Simulation summary

LuN in Fm-3m, cubic | r2SCAN (remark: without LO-TO splitting) | top zone-centre optical mode: 253 1/cm [experiment: LuN (Fm-3m): highest zone-centre phonon 273 cm⁻¹ (film, far-infrared FTIR)]
Ca2SiCO6 in R32, rhombohedral | PBE (remark: without LO-TO splitting) | top zone-centre optical mode: 1346 1/cm
SnPbSSe in R3m | vdW-DF-cx (remark: without LO-TO splitting) | top zone-centre optical mode: 189 1/cm
GaBN2 in P-4m2, tetragonal | PBEsol (remark: without LO-TO splitting) | top zone-centre optical mode: 935 1/cm
ordered LuGa0.5Al0.5O3 in R3, rhombohedral | PBE (remark: without LO-TO splitting) | top zone-centre optical mode: 660 1/cm
LiFe6In3Sb3 in P-6m2, hexagonal | SevenNet-0 (machine-learned potential) (remark: without LO-TO splitting) | top zone-centre optical mode: 283 1/cm
ordered Sn0.5Si0.5O2 in F-43m, cubic | rigid-ion Morse (force field) (remark: without LO-TO splitting) | top zone-centre optical mode: 1030 1/cm
MgTi2S2Se2 in C2/m, monoclinic | SevenNet-0 (machine-learned potential) (remark: without LO-TO splitting) | top zone-centre optical mode: 308 1/cm